{"formula": "cubic CaRh2", "sg": "Fd-3m", "case": "P = 5 GPa", "xc": "PET-OMat-S (machine-learned potential)", "remark": "without LO-TO splitting", "highest phonon wavenumber at q = 0 (without LO–TO splitting) [cm⁻¹]": 274}
{"formula": "rhombohedral Al4C3", "sg": "R-3m", "case": "ε_biax = +4.5% in the (11-20) plane, all other strains zero", "xc": "DFT (PBEsol)", "remark": "without LO-TO splitting", "highest phonon wavenumber at q = 0 (without LO–TO splitting) [cm⁻¹]": 744, "experiment": "Al4C3 (R-3m): highest zone-centre phonon 864 cm⁻¹ (the highest of six Raman-active modes, at room temperature, by Raman spectroscopy, on a powder)"}
{"formula": "anti-Ruddlesden-Popper Sr4Sb2O", "sg": "I4/mmm", "xc": "DFT (r2SCAN)", "remark": "without LO-TO splitting", "highest phonon wavenumber at q = 0 (without LO–TO splitting) [cm⁻¹]": 303}
{"formula": "trigonal LiAg2", "sg": "P-3m1", "xc": "DFT (PBE)", "remark": "without LO-TO splitting", "highest phonon wavenumber at q = 0 (without LO–TO splitting) [cm⁻¹]": 349}
{"formula": "tetragonal ordered SnS0.5Te0.5", "sg": "P4/mmm", "case": "P = 2 GPa", "xc": "DFT (PBEsol)", "remark": "without LO-TO splitting", "highest phonon wavenumber at q = 0 (without LO–TO splitting) [cm⁻¹]": 128}
{"formula": "orthorhombic CdSnMg2O4", "sg": "Imm2", "xc": "MACE-MPA-0 (machine-learned potential)", "remark": "without LO-TO splitting", "highest phonon wavenumber at q = 0 (without LO–TO splitting) [cm⁻¹]": 560}
{"formula": "tetragonal PbGe4Se5", "sg": "I4/mmm", "xc": "PET-OMat-S (machine-learned potential)", "remark": "without LO-TO splitting", "highest phonon wavenumber at q = 0 (without LO–TO splitting) [cm⁻¹]": 184}
{"formula": "cubic MnTe", "sg": "Fm-3m", "xc": "DFT (LDA)", "remark": "not the ground state; without LO-TO splitting", "highest phonon wavenumber at q = 0 (without LO–TO splitting) [cm⁻¹]": 179, "experiment": "MnTe (F-43m): highest zone-centre phonon 190 cm⁻¹ (film, 17 K, Raman scattering)"}
{"formula": "tetragonal TaWC2", "sg": "P4/mmm", "xc": "SevenNet-l3i5 (machine-learned potential)", "remark": "without LO-TO splitting", "highest phonon wavenumber at q = 0 (without LO–TO splitting) [cm⁻¹]": 441}
{"formula": "rhombohedral AgAlSSe", "sg": "R3m", "xc": "DFT (r2SCAN)", "remark": "without LO-TO splitting", "highest phonon wavenumber at q = 0 (without LO–TO splitting) [cm⁻¹]": 548}
{"formula": "monoclinic TaNbP2O10", "sg": "Pm", "xc": "PET-MAD-S 1.6 (machine-learned potential)", "remark": "without LO-TO splitting", "highest phonon wavenumber at q = 0 (without LO–TO splitting) [cm⁻¹]": 1313}
{"formula": "Hg2SSe", "sg": "P3m1", "case": "-3.6% biaxial strain in the (0001) plane, other dimensions held", "xc": "PBEsol+D3(BJ)", "remark": "without LO-TO splitting", "highest phonon wavenumber at q = 0 (without LO–TO splitting) [cm⁻¹]": 305}